Within vdW-DF2, CdPbAs2 in P-4m2 is found to have an average volume per atom of 34 Å³/atom.
TaVMoRu in P4mm (+1.5% biaxial strain in the (100) plane) was studied in r2SCAN meta-GGA, where its average volume per atom equals 15 Å³/atom.
Within DFT-LDA, TiSn3O8 in C222 is found to have an average volume per atom of 13 Å³/atom.
Within PET-OMat-S (machine-learned potential), ordered FeSn0.5Ge0.5 in P4/mmm is found to have an average volume per atom of 14 Å³/atom.
BaAl2AuZn in I4mm was studied in DFT (PBEsol), where its average volume per atom equals 22 Å³/atom.
MgCd2HgSe4 in I-42m (+2.4% biaxial strain in the (001) plane) was studied in OFR2, where its average volume per atom equals 28 Å³/atom.
zircon-type lutetium(III) phosphate in I41/amd (at 6 GPa) was studied in r²SCAN+SOC, where its average volume per atom equals 11 Å³/atom. Experiment gives LuPO4 (I41/amd) at ambient pressure a volume of 11.45 Å³/atom (diffraction).
Within PET-MAD-S 1.6 (machine-learned potential), La2Y2PSbBi2 in P2/m (-1.2% biaxial strain in the (100) plane) is found to have an average volume per atom of 31 Å³/atom.
InAl2BN4 in P-42m (at 2.5 GPa) was studied in SCAN, where its average volume per atom equals 10 Å³/atom.
Pt3TeS3Se2 in Cm was studied in r²SCAN+D3(BJ), where its average volume per atom equals 20 Å³/atom.
Na2MoOF5 in I4mm was studied in r2SCAN meta-GGA, where its average volume per atom equals 15 Å³/atom.
Within rev-vdW-DF2, Pt4S3Se2Te3 in P3m1 is found to have an average volume per atom of 22 Å³/atom.
Within DFT (PBEsol), NaBrF2 in P63/mmc is found to have an average volume per atom of 18 Å³/atom.
Ba2La2O2S3 in C2/m was studied in DFT-LDA, where its average volume per atom equals 24 Å³/atom.
Within DFT (PBEsol), WCo3Al2 in P4/mmm is found to have an average volume per atom of 12 Å³/atom.
Within DFT (PBEsol), Ta4Al3GaB4 in Cm (remark: doubtful: it relaxed to a cell whose proportions differ from the given one's by over 8%) is found to have an average volume per atom of 12 Å³/atom.
Within rVV10, Pt3S2Se2Te2 in P3m1 is found to have an average volume per atom of 22 Å³/atom.
Within r2SCAN meta-GGA, beta-strontium carbodiimide in R-3m is found to have an average volume per atom of 17 Å³/atom. In the lab, it shows a volume of 17.12 Å³/atom (293 K, diffraction).
CaRu2GeAs in I4mm was studied in r²SCAN-L, where its average volume per atom equals 18 Å³/atom.
Pb3Hg3Se5Te in P3m1 was studied in SG4, where its average volume per atom equals 35 Å³/atom.
Within r2SCAN meta-GGA, CaAg2Se2 in P-3m1 is found to have an average volume per atom of 23 Å³/atom.
ordered MgSe0.5S0.5 in P4/mmm (1 + 1 superlattice) was studied in DFT (PBEsol), where its average volume per atom equals 19 Å³/atom.
Within r2SCAN meta-GGA, AgSc2In in Pmmm is found to have an average volume per atom of 21 Å³/atom.
Within rVV10, Pd3SeS5 in P3m1 is found to have an average volume per atom of 19 Å³/atom.
Within PET-OMat-S (machine-learned potential), V3FeO6 in R3 is found to have an average volume per atom of 11 Å³/atom.
Ga4As3Sb in R3m was studied in DFT (PBEsol), where its average volume per atom equals 24 Å³/atom.
Mg2Zr2Al in I4/mmm was studied in OFR2, where its average volume per atom equals 21 Å³/atom.
gadolinium disilicate (Gd2Si2O7) in C2/m (+1.5% biaxial strain in the (100) plane) was studied in rigid-ion Morse (force field), where its average volume per atom equals 14 Å³/atom. Measurements on unstrained Gd2Si2O7 (P-1) find a volume of 12.29 Å³/atom (diffraction).
MgCdPbZnSe4 in I-4 (+1% uniaxial strain along [110]) was studied in PET-OMAD-S (machine-learned potential), where its average volume per atom equals 28 Å³/atom.
YScSi2 in Amm2 was studied in r2SCAN meta-GGA, where its average volume per atom equals 20 Å³/atom.
Within DFT-LDA, Mg2CdZn2Te5 in R3m is found to have an average volume per atom of 30 Å³/atom.
Within SevenNet-0 (machine-learned potential), BaSrAg2Se3 in Cm is found to have an average volume per atom of 28 Å³/atom.